DFT results

| compound | symmetry | theory | remark | Vickers hardness (empirical estimate) [GPa] | longitudinal speed of sound in a polycrystal [km/s] | transverse speed of sound in a polycrystal [km/s] | elastic Debye temperature [K] | observed |
|---|---|---|---|---|---|---|---|---|
| zinc-blende GaSb | F-43m | DFT (PBEsol) | - | 4.507 | 4.074 | 2.336 | 251.3 | Knoop hardness 4.41 GPa, longitudinal speed of sound 4.3 km/s, transverse speed of sound 2.52 km/s, Debye temperature 266 K |
| InSb | - | DFT (PBE) | doubtful | 2.809 | 3.381 | 1.860 | 186.0 | microindentation hardness 225 kgf/mm², or 2.21 GPa (zinc blende, 20 g load, PMT-3 microhardness tester), longitudinal speed of sound 3.8 km/s, transverse speed of sound 1.91 km/s (293 K), Debye temperature 202 K |
| zinc-blende GaP | F-43m | LAK | - | 8.450 | 6.231 | 3.750 | 447.5 | hardness 940 kgf/mm² (zincblende), longitudinal speed of sound 6.32 km/s (298 K), transverse speed of sound 3.75 km/s, Debye temperature 460 K (cubic) |